Bi2Se3 (space group P2_1/m), (100) plane strained biaxially by -1.5% by HSE06 => volume 32 Å³/atom [expt.: unstrained Bi2Se3 (R-3m): volume = 28.38 Å³/atom (diffraction)]
Ru4Zr3Ge (space group Im-3m) by HSE06 => volume 16 Å³/atom
Ca2Pt3Si (space group R-3m) by r2SCAN => volume 18 Å³/atom
Ga5C3N (space group P63mc) by r2SCAN => volume 12 Å³/atom
Sn3MgSe2Te2 (space group R3m) by PET-OMat-S (machine-learned potential) => volume 29 Å³/atom
YScGaN3 (space group P3m1), uniaxial strain ε = +0.5% along [1-100] by PBEsol => volume 12 Å³/atom
CrMo2Ru6Si3 (space group Immm) by SevenNet-0 (machine-learned potential) => volume 14 Å³/atom
Ba3SrNb2O9 (space group P-3m1) by PET-OMat-S+D3(BJ) (machine-learned potential) => volume 16 Å³/atom [expt.: Ba3SrNb2O9 (P63/mmc): volume = 16.33 Å³/atom (diffraction)]
rhombohedral LaFeO3, uniaxial strain ε = -2% along [0001] by r2SCAN => volume 12 Å³/atom [expt.: unstrained LaFeO3 (Pnma): volume = 12.11 Å³/atom (diffraction)]
MgGeSb2O8 (space group C2/m) by MACE-MPA-0 (machine-learned potential) => volume 13 Å³/atom
CaMgSi3 (space group Pmn21) by TM => volume 22 Å³/atom
Hg4CdSeTe4 (space group R3m) by Stillinger-Weber (force field) => volume 33 Å³/atom
ordered SrMg0.5Zn0.5 (space group R3m) by PET-OMat-S (machine-learned potential) => volume 39 Å³/atom
ZrNi2Zn3 (space group P6/mmm) by LDA => volume 13 Å³/atom
Zn5Pb (space group R32) by r2SCAN => volume 19 Å³/atom
CuIn2BiSe2 (space group I-4m2) by SOGGA => volume 28 Å³/atom
Ag2BC2 (space group I4/mmm) by PET-OMat-S (machine-learned potential) => volume 13 Å³/atom
NbGa (space group P2_1/m) by r2SCAN => volume 16 Å³/atom
rutile SnO2, uniaxial strain ε = -3% along [110] by PET-OMAD-S (machine-learned potential) => volume 12 Å³/atom [expt.: unstrained SnO2 (P42/mnm): volume = 11.91 Å³/atom (diffraction)]
LaY3TeSe3At4 (space group Cm) by rVV10 (remark: doubtful: it relaxed to a cell whose proportions differ from the given one's by over 8%) => volume 37 Å³/atom
IrCuAl4 (space group R-3m) by PBEsol => volume 16 Å³/atom
Ni6BSi2 (space group P-62m) by OFR2 => volume 10 Å³/atom [expt.: volume = 10.38 Å³/atom (diffraction)]
ordered CuIn0.5Al0.5Se2 (space group I-4) by LDA => volume 22 Å³/atom
PdNiGe (space group P4/nmm), +0.5% uniaxial strain along [110] by PET-OMat-S (machine-learned potential) => volume 14 Å³/atom
Cu5As (space group Cmmm) by PBEsol => volume 12 Å³/atom
Pd2CuIn (space group P4/mmm) by MACE-MPA-0 (machine-learned potential) => volume 16 Å³/atom
MgAg2SnSe4 (space group I-42m) by LDA => volume 26 Å³/atom
MgZn2O3 (space group P-3m1) by rigid-ion Morse (force field) => volume 9 Å³/atom
TaTiV2N4 (space group Pmm2) by PBEsol => volume 9 Å³/atom
YAg (space group Cmcm) by HSE06 => volume 25 Å³/atom [expt.: YAg (Pm-3m): volume = 23.70 Å³/atom (diffraction)]
WPtCu (space group P-6m2) by optB88-vdW => volume 14 Å³/atom
CdPbGeO4 (space group Pmc2_1) by HSEsol+SOC => volume 13 Å³/atom